| crystal | symmetry | case | theory | result | expt. |
|---|---|---|---|---|---|
| NiAg<sub>2</sub>GeSe<sub>4</sub> | I-4 | without spin polarization | DFT (PBEsol) | lattice constant a 5.757 Å; lattice constant c 11.08 Å; density 5.997 g/cm³; mean distance to the nearest neighbour 2.374 Å | - |
| CdSnTeSe | P4/mmm | 1 GPa | r2SCAN meta-GGA | lattice constant a 4.289 Å; lattice constant c 5.898 Å; density 6.701 g/cm³; mean distance to the nearest neighbour 2.949 Å; shortest distance from Cd to its first shell of neighbours 2.949 Å; longest distance from Cd to its first shell of neighbours 3.033 Å | - |
| Ga6AlAsSb6 | R3m | +1% biaxial strain in the (0001) plane | r2SCAN meta-GGA | lattice constant a 4.344 Å; lattice constant c 73.34 Å; density 5.200 g/cm³; mean distance to the nearest neighbour 2.625 Å; shortest distance from As to its first shell of neighbours 2.462 Å; longest distance from As to its first shell of neighbours 2.605 Å | - |
| CrP<sub>2</sub>Se<sub>6</sub> | R3 | - | r2SCAN+rVV10 | lattice constant a 6.157 Å; lattice constant c 19.95 Å; density 4.470 g/cm³; mean distance to the nearest neighbour 2.233 Å; shortest distance from P to its first shell of neighbours 2.185 Å; longest distance from P to its first shell of neighbours 2.201 Å | - |
| CO<sub>2</sub> | Cmce | 2 GPa | r2SCAN+rVV10 | lattice constant a 5.037 Å; lattice constant b 4.565 Å; lattice constant c 6.259 Å; density 2.031 g/cm³; mean distance to the nearest neighbour 1.159 Å; shortest distance from C to its first shell of neighbours 1.159 Å | CO2 (dry ice, Pa-3) at ambient pressure: density = 1560 kg/m³ |
| C<sub>8</sub>H<sub>4</sub>N<sub>2</sub> | P2<sub>1</sub>/c | 1.5 GPa | HSE06+D3 | lattice constant a 3.717 Å; lattice constant b 6.965 Å; lattice constant c 11.36 Å; density 1.473 g/cm³; mean distance to the nearest neighbour 1.146 Å; shortest distance from H to its first shell of neighbours 1.079 Å | C8H4N2 (P21/c): a = 3.868, b = 7.08, c = 12.127 Å (single crystal, 293 K, single-crystal diffraction, on the paper's own axes) |
| Cu<sub>3</sub>Mg<sub>2</sub>SbO<sub>6</sub> | R-3c | (10-10) plane strained biaxially by -0.8% | r2SCAN meta-GGA | lattice constant a 5.354 Å; lattice constant c 34.18 Å; density 5.404 g/cm³; mean distance to the nearest neighbour 1.885 Å; shortest distance from Cu to its first shell of neighbours 1.834 Å; longest distance from Cu to its first shell of neighbours 1.834 Å | unstrained Cu3Mg2SbO6 (R-3c): a = 5.344, c = 34.327 Å |
| CrV<sub>2</sub>S<sub>4</sub>Se<sub>2</sub> | P3m1 | - | rev-vdW-DF2 | lattice constant a 3.169 Å; lattice constant c 18.70 Å; density 4.492 g/cm³; mean distance to the nearest neighbour 2.374 Å | - |